First-principles data

Compound & Symmetry & System & Theory & Remark & Atomic volume [Å³ per atom] & experimental value \\
\hline
Na2MgCdF6 & R3 & - & SevenNet-0 (machine-learned potential) & - & 13.8 & - \\
Ta$_2$WS$_2$Se$_4$ & P3m1 & - & r2SCAN+D3(BJ) & - & 21.3 & - \\
enargite-type copper selenophosphate & - & ε_[100] = +3%, uniaxial & PBEsol & - & 20.2 & unstrained Cu3PSe4 (Pmn21): volume = 20.39 Å³/atom (diffraction) \\
TaNi$_7$ & P$\bar{6}$m2 & - & PBEsol & - & 11.2 & - \\
germanium diselenide & I$\bar{4}$2d & - & rVV10 & doubtful: it relaxed to a cell whose proportions differ from the given one's by over 8% & 27.7 & - \\
Hg2Ga2S3Te & Pm & - & PBEsol & - & 25.0 & - \\
AtBr$_2$F & Cmc2$_1$ & - & rVV10 & - & 28.9 & - \\
Al2B2P3Sb & R3m & - & PBEsol & - & 17.6 & - \\
Ta$_2$Cr & I4/mmm & ε_[110] = +0.5%, uniaxial & MACE-MPA-0 (machine-learned potential) & - & 16.0 & - \\
B6P3BiSb2 & P3m1 & - & PBEsol & - & 15.0 & - \\
In2Al2PAs3 & Cmm2 & -3% biaxial strain in the (001) plane & MACE-MPA-0 (machine-learned potential) & - & 24.9 & - \\
Hf2Zr2S7Se & P3m1 & -1% uniaxial strain along [0001] & MACE-MPA-0+D3(BJ) (machine-learned potential) & - & 22.0 & - \\
Sc5GeSeS4 & C2/m & +2.4% biaxial strain in the (010) plane & MACE-MPA-0 (machine-learned potential) & - & 21.1 & - \\
Al$_5$NP$_2$As$_2$ & R3m & - & PBEsol & - & 19.2 & - \\
AgZrNO & P4/mmm & pressurized to 10 GPa & r2SCAN-L & - & 11.8 & - \\
tetragonal yttrium dicarbide & - & - & HSE06 & - & 13.8 & volume = 13.95 Å³/atom (diffraction) \\
BaSb3 & P21/c & - & PBEsol & - & 34.7 & - \\
Rh$_8$CuNi & P4/mmm & pressurized to 8 GPa & SevenNet-0 (machine-learned potential) & - & 13.4 & - \\
ErNiGa$_5$ & P4/mmm & - & r2SCAN & - & 16.8 & - \\
tantalum tetrafluoride & I4/mmm & - & LDA & - & 11.8 & - \\
Na2CdBr4 & Cmmm & -1.5% uniaxial strain along [001] & r2SCAN & - & 28.9 & - \\
TiAu$_4$ & I4/m & ε_[110] = -1.5%, uniaxial & SevenNet-0 (machine-learned potential) & - & 17.5 & - \\
Ga$_2$AlPS$_3$ & Cm & - & MACE-MPA-0 (machine-learned potential) & - & 22.2 & - \\
C$_5$H$_6$N$_2$O$_5$ & P$\bar{1}$ & pressurized to 4 GPa & rVV10 & - & 7.7 & C5H6N2O5 (P-1) at ambient pressure: volume = 9.51 Å³/atom (298 K, diffraction) \\
A15 trichromium silicide & - & +2% isotropic strain within the (001) plane & AM05 & - & 11.3 & unstrained Cr3Si (Pm-3n): volume = 11.81 Å³/atom (diffraction) \\
Zr$_2$WAl & P4/mmm & - & PBEsol & - & 18.7 & - \\
Al$_3$IrO & R$\bar{3}$c & - & r2SCAN & - & 12.7 & - \\
Al6AsP5 & Cm & +1% uniaxial strain along [001] & r2SCAN & - & 21.0 & - \\
CoPtPd$_2$ & I$\bar{4}$m2 & - & EAM (force field) & - & 13.8 & - \\
W2Si3Ge & Amm2 & - & AM05 & - & 13.6 & - \\
GeSi7 & I-42m & - & CHGNet 0.3.0 (machine-learned potential) & - & 20.8 & - \\
CdZn$_3$Se$_3$Te & R3m & - & r2SCAN & - & 25.6 & - \\